Calculations on cubic HfO2 in Fm-3m with MS2 yield an atomic volume of 10.7 Å³ per atom. Measurements on it find a volume of 11.15 Å³/atom (diffraction).